DFT results

InGa3BP5 (No. 160), -1.5% biaxial strain parallel to (11-20) by GFN1-xTB (tight binding) → ΔE vs. the undeformed cell 4.348 meV per atom, ⟨σ_∥⟩ (tension positive) -2.254 GPa
FeCo3Pt (No. 11) by HSE → magnetic moment per atom 1.91 μ_B/atom
LaFeC2 (No. 9) by GGA-PBEsol → formation energy -0.24 eV/atom
Cu5PtNi2 (No. 139) by SevenNet-l3i5 (machine-learned potential) → volume 12.0 Å3/atom
ScIrCoGe (No. 216), in the unit cell of ScIrCoSn by GGA-PBEsol → magnetic moment per atom 0.26 μ_B/atom
YHf4Fe5 (No. 123) by PET-OMat-S (machine-learned potential) → bulk elastic modulus 148 GPa
Mo2N (P-31m) by RPA@r2SCAN → formation energy -0.26 eV/atom; vs measured: Mo2N (phase not stated): formation enthalpy -19.5 kcal/mol (298 K)
SrPt2GaAl (No. 119) by MACE-MPA-0 (machine-learned potential) → lowest zone-center optical phonon frequency (negative if imaginary) 81.42 1/cm
Au3Cu (No. 44) by GGA-PBEsol → volume 15.8 Å3/atom; vs measured: Au3Cu (Pm-3m): volume 15.76 Å³/atom (diffraction)
Na2LaYS4 (No. 10) by BLYP → reciprocal of the direction-averaged inverse hole effective mass 0.720 m0
NaHSe (sodium hydrogen selenide) (No. 12) by HSE06+D3(BJ) → calculated band gap 3.43 eV
MgY2Ag (I-4m2) by PET-OMAD-S (machine-learned potential) → formation energy -0.13 eV/atom
Ga3TiSn2N2 (No. 156) by RPA@r2SCAN → formation energy -0.13 eV/atom
Co5Si3 (No. 65) by GGA-PBEsol → volume 10.3 Å3/atom
Ni12AlAs3 (No. 123) by MS-PBEl → density of states N(E) averaged over approximately E_F ± 0.4 eV 0.795 states/eV per atom
Al8SiCN4S2 (No. 38), -3% uniaxial strain parallel to [100] by MS0 → density of states N(E) averaged over approximately E_F ± 0.4 eV 0.105 states/eV per atom
Zr4Ir4FeCoNi2Al4 (I-42m), +4.5% biaxial strain in the (001) plane, other dimensions held by GGA-PBEsol → density of states N(E) averaged over approximately E_F ± 0.4 eV 0.583 states/eV per atom, spin polarization near E_F 14.69 %, ΔE vs. the undeformed cell 68.40 meV per atom, ⟨σ_∥⟩ (tension positive) 15.11 GPa
NaBiSn2O6 (No. 12) by HSE → volume 16.6 Å3/atom
Pt3S2Te2Se2, 2D form, both in-plane lattice constants changed by +1% by PBE0@PBE → IP 5.92 eV
Ta6GaAl (P-6m2), on the lattice of Zr6GaAl by r²SCAN → density of states N(E) averaged over approximately E_F ± 0.2 eV 1.350 states/eV per atom
Pt2Pd3Cu (No. 123) by PET-OMat-S (machine-learned potential) → C44 75.56 GPa, Poisson's ratio (Voigt–Reuss–Hill average) 0.372, polycrystalline longitudinal elastic wave velocity v_l 4.238 km/s, polycrystalline transverse sound velocity 1.914 km/s, Θ_D (elastic) 261.8 K
Fe4PtPdNi2 (Cmmm) by MACE-MPA-0 (machine-learned potential) → bulk elastic modulus 174 GPa
YGeTaO6 (No. 149), -2% biaxial strain parallel to (0001) by HSE → CBM effective mass 0.72 m0
ZrNi4In (No. 216) by PBEsol+U → volume 13.3 Å3/atom